Calculated properties

CoSb$_{3}$ skutterudite | revPBE+D3 | compression modulus: 98 GPa; vs experiment: bulk modulus 95 GPa (skutterudite (CoAs3 type), powder, high-pressure XRD)
cubic CaF$_{2}$ | BEEF-vdW | compression modulus: 69 GPa; vs experiment: bulk modulus 86.4 GPa (fluorite, isotropic polycrystal average)